Simulation summary

| Formula | Space group | System | Method | Remark | Result | measured |
|---|---|---|---|---|---|---|
| Co3Ti5 | P4/mmm | at 9 GPa | r²SCAN | - | a-axis lattice constant 2.941 Å; lattice constant c 12.40 Å; crystallographic density D_x 6.444 g cm⁻³; mean nearest-neighbour distance 2.546 Å; minimum first-shell coordination distance d_min of Co 2.533 Å; maximum distance from Co to its first-shell neighbors 2.941 Å | - |
| BCr2 | I4/mcm | - | r²SCAN | - | a-axis lattice constant 5.109 Å; lattice constant c 4.245 Å; crystallographic density D_x 6.884 g cm⁻³; mean nearest-neighbour distance 2.161 Å; minimum first-shell coordination distance d_min of B 2.122 Å; maximum distance from B to its first-shell neighbors 2.181 Å | a = 5.18, c = 4.31 Å (Fe2B type), density = 6.53 g/cm³ (tetragonal) |
| Ga4Al4AsPSb6 | Cm | at 1.5 GPa | r²SCAN | - | a-axis lattice constant 28.78 Å; b 4.210 Å; lattice constant c 7.288 Å; crystallographic density D_x 4.755 g cm⁻³; mean nearest-neighbour distance 2.544 Å; minimum first-shell coordination distance d_min of Sb 2.606 Å | - |
| Cd2HgMg3Te6 | Cm | - | HSE06 | - | a-axis lattice constant 17.03 Å; b 4.610 Å; lattice constant c 10.95 Å; crystallographic density D_x 5.066 g cm⁻³; mean nearest-neighbour distance 2.810 Å; interaxial angle β in the conventional cell 105.5 degrees | - |
| AgCuGeHgTe4 | I-4 | - | r²SCAN | - | a-axis lattice constant 6.323 Å; lattice constant c 12.16 Å; crystallographic density D_x 6.525 g cm⁻³; mean nearest-neighbour distance 2.634 Å; minimum first-shell coordination distance d_min of Cu 2.560 Å; maximum distance from Cu to its first-shell neighbors 2.560 Å | - |
| MoNbPt6 | P4/mmm | - | PBEsol | - | a-axis lattice constant 3.940 Å; lattice constant c 7.868 Å; crystallographic density D_x 18.48 g cm⁻³; mean nearest-neighbour distance 2.782 Å; minimum first-shell coordination distance d_min of Nb 2.781 Å; maximum distance from Nb to its first-shell neighbors 2.786 Å | - |
| O4Ru | C2/c | - | r2SCAN+D3(BJ) | - | a-axis lattice constant 9.142 Å; b 4.307 Å; lattice constant c 8.270 Å; crystallographic density D_x 3.768 g cm⁻³; mean nearest-neighbour distance 1.688 Å; interaxial angle β in the conventional cell 116.7 degrees | density = 3.29 g/cm³ (monoclinic, relative density) |
| Al4B2N2As3P | P1 | at 5 GPa | HSE06 | - | a-axis lattice constant 5.881 Å; b 5.966 Å; lattice constant c 5.965 Å; crystallographic density D_x 4.015 g cm⁻³; mean nearest-neighbour distance 1.848 Å; minimum first-shell coordination distance d_min of B 1.531 Å | - |
| Ge2Mg2Se3Te3 | Cm | - | r2SCAN+rVV10 | - | a-axis lattice constant 17.15 Å; b 4.071 Å; lattice constant c 7.696 Å; crystallographic density D_x 5.042 g cm⁻³; mean nearest-neighbour distance 2.637 Å; interaxial angle β in the conventional cell 94.26 degrees | - |
| Hg3Ni4Si | P4/mmm | at 9 GPa | r²SCAN | - | a-axis lattice constant 2.839 Å; lattice constant c 13.37 Å; mean nearest-neighbour distance 2.555 Å; Hg-site bond length averaged over the 12 nearest neighbours 2.752 Å | - |
| Hf2W3Ni | C2 | at 8 GPa | r²SCAN | - | a-axis lattice constant 5.346 Å; b 8.242 Å; lattice constant c 5.136 Å; crystallographic density D_x 16.42 g cm⁻³; mean nearest-neighbour distance 2.656 Å; Hf-site bond length averaged over the 12 nearest neighbours 2.885 Å | - |
| ordered Fe3Sn0.5Si0.5 | P4/mmm | +2.4% uniaxial strain along [110] | PBEsol | - | a-axis lattice constant 4.007 Å; lattice constant c 5.933 Å; crystallographic density D_x 8.403 g cm⁻³; mean nearest-neighbour distance 2.457 Å; minimum first-shell coordination distance d_min of Fe 2.420 Å; maximum distance from Fe to its first-shell neighbors 2.966 Å | - |
| C9H6FeO8 | P-1 | at 1 GPa | r2SCAN+D3(BJ) | - | a-axis lattice constant 6.119 Å; b 8.659 Å; lattice constant c 10.21 Å; crystallographic density D_x 1.940 g cm⁻³; mean nearest-neighbour distance 1.174 Å; minimum first-shell coordination distance d_min of C 1.083 Å | - |
| wurtzite-stannite CdCu2GeS4 | Pmn2_1 | -0.5% biaxial strain in the (010) plane | HSE06 | - | a-axis lattice constant 7.698 Å; b 6.612 Å; lattice constant c 6.285 Å; crystallographic density D_x 4.572 g cm⁻³; mean nearest-neighbour distance 2.286 Å; minimum first-shell coordination distance d_min of S 2.226 Å | CdCu2GeS4 (Pmn21): a = 7.692, b = 6.555, c = 6.299 Å (diffraction, on the paper's own axes); unstrained CdCu2GeS4 (orthorhombic, Pmn21): density = 4.6 g/cm³ (calculated from X-ray cell) |
| LuCu6Se8 | Fm-3m | - | PBEsol | - | a-axis lattice constant 11.51 Å; crystallographic density D_x 5.174 g cm⁻³; mean nearest-neighbour distance 2.430 Å | - |
| Nb5Au | C2/m | - | r²SCAN | - | a-axis lattice constant 10.22 Å; b 3.464 Å; lattice constant c 6.395 Å; crystallographic density D_x 10.21 g cm⁻³; mean nearest-neighbour distance 2.837 Å; interaxial angle β in the conventional cell 108.2 degrees | - |
| Cs2NaCrF6 | Fm-3m | - | HSE06 | - | a-axis lattice constant 8.760 Å; crystallographic density D_x 4.494 g cm⁻³; mean nearest-neighbour distance 2.218 Å | a = 8.706 Å (cubic elpasolite, high-pressure form) |
| CrPd5Te | P4/mmm | at 8 GPa | r²SCAN | - | a-axis lattice constant 3.908 Å; lattice constant c 7.379 Å; crystallographic density D_x 10.49 g cm⁻³; mean nearest-neighbour distance 2.666 Å; minimum first-shell coordination distance d_min of Te 2.636 Å; maximum distance from Te to its first-shell neighbors 2.636 Å | - |
| SrGeP2O8 | C2/m | -2.4% biaxial strain in the (001) plane | r²SCAN | - | a-axis lattice constant 7.664 Å; b 4.966 Å; lattice constant c 7.458 Å; crystallographic density D_x 4.113 g cm⁻³; mean nearest-neighbour distance 1.636 Å; minimum first-shell coordination distance d_min of P 1.505 Å | - |
| Mg2TiHg | P4/mmm | - | r²SCAN | - | a-axis lattice constant 4.191 Å; lattice constant c 4.347 Å; crystallographic density D_x 6.460 g cm⁻³; mean nearest-neighbour distance 2.964 Å | - |
| AlInNa2Se4 | I-4 | - | PBEsol | - | a-axis lattice constant 6.716 Å; lattice constant c 9.854 Å; crystallographic density D_x 3.763 g cm⁻³; mean nearest-neighbour distance 2.539 Å | - |
| C6H14N2O10 | P-1 | - | r2SCAN+D3(BJ) | doubtful: two programs disagree under rVV10 | a-axis lattice constant 4.650 Å | a = 4.731, b = 7.883, c = 8.059 Å (single crystal, 93 K, single-crystal X-ray diffraction, on the paper's own axes) |
| SnSc2Se2Te2 | C2 | Imm2 order | r²SCAN | - | a-axis lattice constant 8.283 Å; b 11.58 Å; lattice constant c 5.788 Å; crystallographic density D_x 5.198 g cm⁻³; mean nearest-neighbour distance 2.753 Å | - |
| Mg2MoO5 | Cmcm | at 15 GPa | PBEsol | - | a-axis lattice constant 3.781 Å; b 9.471 Å; lattice constant c 9.581 Å; crystallographic density D_x 4.347 g cm⁻³; mean nearest-neighbour distance 1.887 Å | - |
| NiAs-type BeTe | P63/mmc | - | r²SCAN | - | a-axis lattice constant 3.855 Å; lattice constant c 6.036 Å; crystallographic density D_x 5.841 g cm⁻³; mean nearest-neighbour distance 2.689 Å | BeTe (zincblende, F-43m): density = 5.09 g/cm³ (calculated (X-ray) density) |
| O4PtSi2 | P2_1/c | -1% uniaxial strain along [100] | r2SCAN+rVV10 | - | a-axis lattice constant 4.625 Å; b 5.691 Å; lattice constant c 6.214 Å; crystallographic density D_x 7.154 g cm⁻³; mean nearest-neighbour distance 1.792 Å; minimum first-shell coordination distance d_min of O 1.754 Å | - |
| Ta2NbSbO10 | Pm | +4.5% biaxial strain in the (010) plane | PBEsol | - | a-axis lattice constant 5.504 Å; b 3.564 Å; lattice constant c 13.00 Å; crystallographic density D_x 4.797 g cm⁻³; mean nearest-neighbour distance 1.882 Å; minimum first-shell coordination distance d_min of Nb 1.808 Å | - |
| Cd2Hg4S3Se3 | P1 | -1% biaxial strain in the (010) plane | r²SCAN | - | a-axis lattice constant 7.327 Å; b 7.443 Å; lattice constant c 7.335 Å; crystallographic density D_x 6.879 g cm⁻³; mean nearest-neighbour distance 2.575 Å; minimum first-shell coordination distance d_min of Se 2.637 Å | - |
| AlGa3SSe3 | P3m1 | at 1.5 GPa | r2SCAN+D3(BJ) | - | a-axis lattice constant 3.678 Å; lattice constant c 31.11 Å; crystallographic density D_x 4.604 g cm⁻³; mean nearest-neighbour distance 2.405 Å; minimum first-shell coordination distance d_min of Ga 2.352 Å; maximum distance from Ga to its first-shell neighbors 2.475 Å | - |
| InIr4TlU4 | P4/m | - | PBEsol | - | a-axis lattice constant 7.652 Å; lattice constant c 3.432 Å; crystallographic density D_x 16.86 g cm⁻³; mean nearest-neighbour distance 2.797 Å; minimum first-shell coordination distance d_min of In 2.951 Å; maximum distance from In to its first-shell neighbors 3.432 Å | - |
| Y5Ga3 | P63/mcm | - | r²SCAN | - | a-axis lattice constant 8.610 Å; lattice constant c 6.578 Å; crystallographic density D_x 5.141 g cm⁻³; mean nearest-neighbour distance 3.027 Å | a = 8.567, c = 6.468 Å (Si3Mn5 type) |
| Al2Co3Ir2Pt | Pmmm | +0.5% biaxial strain in the (001) plane | r²SCAN | - | a-axis lattice constant 3.727 Å; b 3.728 Å; lattice constant c 7.608 Å; crystallographic density D_x 12.73 g cm⁻³; mean nearest-neighbour distance 2.610 Å; minimum first-shell coordination distance d_min of Ir 2.592 Å | - |